First-principles data

crystal & space group & system & theory & result & lab value \\
\hline
ZrTaSi2 & P21/m & - & GGA-PBEsol & a 5.131 Å; cell parameter along the b axis 3.764 Å; unit cell dimension c 6.653 Å; ρ 8.488 g/cm³; avg. NN distance r$_{NN}$ 2.537 Å; β (conventional cell) 91.43 degrees & - \\
rhombohedral ordered GaAs$_{0.4}$Sb$_{0.6}$ & R3m, #160 & - & GGA-PBEsol & a 4.203 Å; unit cell dimension c 51.37 Å; ρ 5.474 g/cm³; avg. NN distance r$_{NN}$ 2.538 Å; d$_{min}$(Sb–first shell) 2.603 Å; distance from antimony to the furthest atom in its first coordination sphere 2.655 Å & - \\
tetragonal PbZnSTe & P4/mmm, #123 & - & r²SCAN & a 4.057 Å; unit cell dimension c 6.241 Å; ρ 6.987 g/cm³; avg. NN distance r$_{NN}$ 2.869 Å; d$_{min}$(Te–first shell) 2.869 Å; distance from tellurium to the furthest atom in its first coordination sphere 3.120 Å & - \\
Cu2MnAlO5 & P63/mmc & - & PBE+U & a 3.151 Å; unit cell dimension c 22.72 Å & - \\
rhombohedral Na$_2$Li$_2$OSe & R3m, #160 & at 12 GPa & GGA-PBEsol & a 3.935 Å; unit cell dimension c 17.94 Å; ρ 3.207 g/cm³; avg. NN distance r$_{NN}$ 2.151 Å; d$_{min}$(Se–first shell) 2.468 Å; distance from selenium to the furthest atom in its first coordination sphere 2.650 Å & - \\
monoclinic ordered Ga$_{0.75}$Al$_{0.25}$P$_{0.75}$As$_{0.25}$ & Cm, #8 & +3% uniaxial strain along [010] & GGA-PBEsol & a 12.86 Å; cell parameter along the b axis 4.007 Å; unit cell dimension c 6.671 Å; ρ 3.972 g/cm³; avg. NN distance r$_{NN}$ 2.369 Å; d$_{min}$(Ga–first shell) 2.349 Å & - \\
monoclinic Al$_3$AgSn & Cm, #8 & at 2.5 GPa & GGA-PBEsol & a 5.164 Å; cell parameter along the b axis 3.027 Å; unit cell dimension c 11.58 Å; ρ 5.677 g/cm³; avg. NN distance r$_{NN}$ 2.787 Å; d$_{min}$(Al–first shell) 2.703 Å & - \\
ReO3-type ScF$_3$ & - & - & GGA-PBEsol & a 4.017 Å; ρ 2.612 g/cm³; avg. NN distance r$_{NN}$ 2.009 Å & a = 4.011 Å (cubic ReO3-type, synchrotron X-ray powder diffraction), density = 2.5 g/cm³ \\
GeSi4C4Sn & P3m1 & - & r²SCAN & a 3.315 Å; unit cell dimension c 13.87 Å; ρ 4.424 g/cm³; avg. NN distance r$_{NN}$ 1.935 Å; d$_{min}$(C–first shell) 1.857 Å; distance from carbon to the furthest atom in its first coordination sphere 2.094 Å & - \\
monoclinic AlB$_2$N$_3$ & Cm, #8 & -1.2% biaxial strain in the (001) plane & rev-vdW-DF2 & a 4.584 Å; cell parameter along the b axis 7.846 Å; unit cell dimension c 3.190 Å; ρ 2.824 g/cm³; avg. NN distance r$_{NN}$ 1.510 Å; d$_{min}$(Al–first shell) 1.827 Å & - \\
Cd2ZnTe3 & I-4m2 & - & GGA-PBEsol & a 4.486 Å; unit cell dimension c 19.11 Å; ρ 5.812 g/cm³; avg. NN distance r$_{NN}$ 2.728 Å; d$_{min}$(Te–first shell) 2.659 Å; distance from tellurium to the furthest atom in its first coordination sphere 2.802 Å & - \\
sulvanite-type Cu3TaSe4 & P-43m & - & r²SCAN & a 5.667 Å; ρ 6.274 g/cm³; avg. NN distance r$_{NN}$ 2.445 Å; d$_{min}$(Se–first shell) 2.442 Å; distance from selenium to the furthest atom in its first coordination sphere 2.450 Å & a = 5.662 Å (powder, X-ray diffraction) \\
rhombohedral In$_7$P$_5$As$_2$ & R3m, #160 & -1.2% uniaxial strain along [0001] & GGA-PBEsol & a 4.211 Å; unit cell dimension c 71.15 Å; ρ 5.053 g/cm³; avg. NN distance r$_{NN}$ 2.550 Å; d$_{min}$(P–first shell) 2.533 Å; distance from phosphorus to the furthest atom in its first coordination sphere 2.559 Å & - \\
defect chalcopyrite CdGa$_2$Te$_4$ & - & - & LDA & a 6.028 Å; unit cell dimension c 11.71 Å; ρ 5.950 g/cm³; avg. NN distance r$_{NN}$ 2.637 Å & a = 6.093, c = 11.81 Å (defect chalcopyrite, 298 K), density = 5.77 g/cm³ (defect chalcopyrite) \\
rhombohedral SrPb$_3$S$_2$Se$_2$ & R$\bar{3}$m, #166 & - & GGA-PBEsol & a 4.262 Å; unit cell dimension c 41.78 Å; ρ 7.058 g/cm³; avg. NN distance r$_{NN}$ 3.003 Å & - \\
MgZn6O7 & Imm2 & +3% biaxial strain in the (001) plane & GGA-PBE & a 3.374 Å; cell parameter along the b axis 23.58 Å; unit cell dimension c 4.400 Å; ρ 5.015 g/cm³; avg. NN distance r$_{NN}$ 2.009 Å; d$_{min}$(Mg–first shell) 1.993 Å & - \\